AlNbTiC (space group P-3m1, No. 164) by DFT (PBE) => density of electronic states g(E) within roughly 0.4 eV on either side of the Fermi level 0.344 states/eV per atom
OsMg2H6 (space group Fm-3m, No. 225), biaxially strained by -1.5% in the (111) plane by DFT (PBEsol) => a 6.566 Å, mass per unit volume 5.749 g/cm³, average nearest-neighbour interatomic distance 1.828 Å, distance from magnesium to the closest atom in its first coordination shell 2.303 Å, distance from magnesium to the furthest atom in its first coordination sphere 2.341 Å, lattice strain Δd/d0 of the (111) planes 0.846 %; vs experimental value: unstrained OsMg2H6 (K2PtCl6 type, Fm-3m): a = 6.683 Å (powder, X-ray and neutron diffraction)
GaIn7Te4Se4 (space group Pm, No. 6), uniaxial [100] strain of -1% by rev-vdW-DF2 => cell volume per atom 32 Å³/atom
SnPdAuIn (space group F-43m, No. 216) by DFT (r2SCAN) => density of electronic states g(E) within roughly 0.2 eV on either side of the Fermi level 0.510 states/eV per atom, ⟨vF⟩ 7.652 10⁵ m/s
Hf3V3Al6C10 (space group P-3m1), -0.75% biaxial strain in the (0001) plane by DFT (PBEsol) => lattice strain Δd/d0 of the (0001) planes 0.461 %
tetradymite-type Sb2SeTe2, biaxially strained by -0.8% in the (0001) plane by PBE+D3(BJ) => lowest zone-center optical phonon frequency (negative if imaginary) 49.54 cm^-1
SrCaCd4Bi4 (space group P2/m), -1.5% biaxial strain in the (001) plane by DFT (PBEsol) => strain energy per atom 3.192 meV/atom, direction-averaged in-plane stress σip (positive for tension) -1.006 GPa
TiMoN (space group I-4m2), -1.6% biaxial strain in the (001) plane by DFT (LDA) => calculated energy band gap 0.0 eV
zinc-blende GaSb (space group F-43m) by DFT (r2SCAN) => K0 52 GPa; vs experimental value: bulk modulus = 56.5 GPa
Pd3Gd (space group Pm-3m, No. 221), biaxially strained by +0.8% in the (110) plane by DFT (r2SCAN) => net magnetic moment μ 1.8 Bohr magnetons per atom; vs experimental value: unstrained Pd3Gd (cubic AuCu3 type, Pm-3m): saturation moment per atom = 1.75 μB (1.8 K, isothermal magnetisation)
TiTaO4 (space group Cmmm, No. 65) by WC => net magnetic moment μ 0.1 Bohr magnetons per atom
Al8Cu4Y (space group I4/mmm, No. 139), biaxially strained by -1% in the (100) plane by DFT (PBE) => cell volume per atom 15 Å³/atom
Rb2TeCl3Br3 (space group R3m, No. 160) by DFT (PBE) (remark: without LO-TO splitting) => maximum zone-center phonon frequency (no LO-TO splitting) 256 cm^-1
thortveitite-type Lu2Si2O7, uniaxial [100] strain of +2.4% by DFT (PBEsol) => strain energy per atom 4.786 meV/atom, uniaxial stress (+ tensile, − compressive) 5.304 GPa
Ti4ZrN5 (space group Immm, No. 71), at 1.5 gigapascals by PET-MAD-S 1.6 (machine-learned potential) => cell volume per atom 10 Å³/atom
MoReS4 (space group Pm), +0.5% uniaxial strain along [100] by r2SCAN+D3(BJ) => a 5.551 Å, unit-cell parameter b 3.145 Å, lattice constant c 6.374 Å, mass per unit volume 6.395 g/cm³, average nearest-neighbour interatomic distance 2.382 Å, distance from sulfur to the closest atom in its first coordination shell 2.364 Å